{"compound": "LiCaCo(OH)6", "space_group": "R3", "method": "r2SCAN+rVV10", "magnetic moment [μB/atom]": 0.00}
{"compound": "N2 Te1 Zr2", "space_group": "P-3m1", "method": "DFT-PBE", "magnetic moment [μB/atom]": 0.00}
{"compound": "SmNi2Zn", "space_group": "R-3m", "method": "DFT-PBE", "remark": "4f moments left out", "magnetic moment [μB/atom]": 0.00}
{"compound": "K1 O4 Os1", "space_group": "I41/a", "method": "r2SCAN+rVV10", "magnetic moment [μB/atom]": 0.00}
{"compound": "Bi3 Mg2 Pb1 Rb3", "space_group": "P2/c", "method": "r2SCAN+rVV10", "magnetic moment [μB/atom]": 0.00}
{"compound": "As1 Br1 Cl7 H1", "space_group": "P-1", "method": "r2SCAN+rVV10", "magnetic moment [μB/atom]": 0.00}
{"compound": "gamma′-Ni3Al", "space_group": "Pm-3m", "method": "BEEF-vdW", "magnetic moment [μB/atom]": 0.19, "expt.": "saturation moment per atom = 0.0563 μB (magnetization measurement)"}
{"compound": "Cl7 V2 W1", "space_group": "C2/m", "method": "r2SCAN+U+rVV10", "magnetic moment [μB/atom]": 0.00}
{"compound": "B6 V2 Y1", "space_group": "P6/mmm", "method": "DFT-PBE", "magnetic moment [μB/atom]": 0.00}
{"compound": "Sb5 U3 V1", "space_group": "P63/mcm", "method": "DFT-PBE", "magnetic moment [μB/atom]": 1.00}
{"compound": "CsLaHf2S6", "space_group": "C2/m", "method": "DFT-r2SCAN", "magnetic moment [μB/atom]": 0.00}
{"compound": "Cl2 Fe1", "space_group": "P42/nmc", "method": "r2SCAN+U+rVV10", "magnetic moment [μB/atom]": 0.00, "expt.": "Cl2 Fe1 (R-3m): saturation moment per atom = 1.467 μB (single crystal, in a saturating field, 4.2 K, saturation magnetisation above the metamagnetic transition)"}
{"compound": "stannite Ag2CdGeSe4", "space_group": "I-42m", "method": "r2SCAN+rVV10", "magnetic moment [μB/atom]": 0.00}
{"compound": "UIr2Si2", "space_group": "P4/nmm", "method": "DFT-r2SCAN", "magnetic moment [μB/atom]": 0.00}
{"compound": "Os1 Sc1 Zn1", "space_group": "Cmcm", "method": "DFT-r2SCAN", "magnetic moment [μB/atom]": 0.00}
{"compound": "I4 Sn1", "space_group": "P2/c", "method": "r2SCAN+rVV10", "magnetic moment [μB/atom]": 0.00}